First-principles data

According to PBE+D3, beta-indium(III) selenide [R-3m] has a volume of 26 Å³ per atom. In the lab, it shows a volume of 27.85 Å³/atom (diffraction). According to PBE+D3(BJ), ordered W0.75Mo0.25S2 [P-6m2] (uniaxial strain ε = +1% along [1-100]) has an energy relative to the unstrained cell of 1.248 meV/atom and a uniaxial stress, positive in tension of 2.282 GPa. According to GGA-PBE, SnSi3 [Fmm2] (+1.5% biaxial strain in the (010) plane) has a volume of 26 Å³ per atom. At the GGA-PBE level, C4Si3Ta [Cm] (biaxial ε∥ = +0.5%, (100) plane) shows a longest distance from Ta to its first shell of neighbours of 2.737 Å and a strain normal to the (100) plane of -0.364 %.